Calculations on tetragonal Cs3TlCd2Ti2O8 (space group P-4) with r2SCAN yield a volume of 19.8 A^3/atom.

Calculations on monoclinic CaBi2O4 (space group C2/m) with r2SCAN yield a volume of 17.4 A^3/atom.

With PET-MAD-S 1.6 (machine-learned potential), we obtain for Ta4NbW (space group P4/mmm) a volume of 17.7 A^3/atom.

With HSE06, we obtain for tetragonal SrAgTeF (space group P4/nmm) a volume of 22.9 A^3/atom.

Calculations on CuMoO4-III with HSE06 (remark: not the ground state) yield a volume of 11.5 A^3/atom. Measurements on it find a volume of 11.13 Å³/atom (diffraction).

With PBEsol, we obtain for Nb4SiBi2 (space group I4/mcm) a volume of 19.4 A^3/atom.

Calculations on monoclinic Sr2UCu2S5 (space group C2/m) with PBEsol yield a volume of 20.6 A^3/atom.

With PBEsol, we obtain for La2Pd5Pt7Sb2 (space group Fmm2) a volume of 17.1 A^3/atom.

With PBEsol, we obtain for triclinic Ga6AlBN4As4 (space group P1) (remark: doubtful: it relaxed to a cell whose proportions differ from the given one's by over 8%) a volume of 15.5 A^3/atom.

With PBEsol, we obtain for tetragonal Al2Zr2TeSe (space group P4mm) a volume of 21.3 A^3/atom.

With rVV10, we obtain for orthorhombic WCl3Br (space group Immm) a volume of 24.6 A^3/atom.

With PET-MAD-S 1.6 (machine-learned potential), we obtain for orthorhombic BaSrPbF6 (space group Imm2) a volume of 17.8 A^3/atom.

Calculations on orthorhombic Pb5Sn3S8 (space group Pmm2) with PET-OMat-S (machine-learned potential) yield a volume of 26.3 A^3/atom.

With PBEsol, we obtain for rhombohedral AgIrTe2 (space group R-3m) a volume of 27.1 A^3/atom.

With PET-OMat-S (machine-learned potential), we obtain for monoclinic AgAuTe (space group C2/m) (remark: doubtful: it relaxed to a cell whose proportions differ from the given one's by over 8%) a volume of 25.9 A^3/atom.

With r2SCAN+D3(BJ), we obtain for orthorhombic GaTaO4 (space group Pbcn) a volume of 10.5 A^3/atom.

Calculations on orthorhombic Sr4Ta3NbO14 (space group Amm2) with PBEsol yield a volume of 13.9 A^3/atom.

Calculations on RbKAgP (space group P21/m) with r2SCAN yield a volume of 29.7 A^3/atom.

With MACE-MPA-0 (machine-learned potential), we obtain for orthorhombic TiTaNbMo5 (space group Immm) a volume of 16.4 A^3/atom.

Calculations on orthorhombic Ba2MgP2 (space group Cmc21) with PET-OMat-S (machine-learned potential) yield a volume of 31.0 A^3/atom.

With PBEsol, we obtain for monoclinic Pd2In2Ga (space group Cm) a volume of 18.6 A^3/atom.

Calculations on tetragonal BaSiN2 (space group I-42d) with LAK yield a volume of 14.7 A^3/atom. Measurements on BaSiN2 (Cmce) find a volume of 15.09 Å³/atom (150 K, diffraction).

Calculations on orthorhombic PdPt3Ge2 (space group Pmc21) with r2SCAN yield a volume of 15.5 A^3/atom.

Calculations on tetragonal Mg2AgGaSe4 (space group I-42m) with r2SCAN+rVV10 yield a volume of 25.2 A^3/atom.

With PET-OMAD-S (machine-learned potential), we obtain for Zr4RuRh (space group P4/mmm) a volume of 18.5 A^3/atom.

Calculations on Nb3WMo2 (space group Cmmm) with PBEsol yield a volume of 16.3 A^3/atom.

Calculations on Sn2GeSi4C3 (space group Cm) with r2SCAN yield a volume of 15.4 A^3/atom.

With PET-OMat-S (machine-learned potential), we obtain for MoPt4 (space group I4/m) a volume of 15.5 A^3/atom.

Calculations on PbSnSe2 (space group P4/nmm) with r2SCAN yield a volume of 28.5 A^3/atom.

Calculations on orthorhombic WCr (space group Imma) with r2SCAN+rVV10 yield a volume of 13.6 A^3/atom.

Calculations on orthorhombic BaPd2Zn2 (space group Fmmm) with HSE06 yield a volume of 21.5 A^3/atom.

With PBEsol, we obtain for tetragonal AuCuSn (space group P4/nmm) a volume of 17.9 A^3/atom.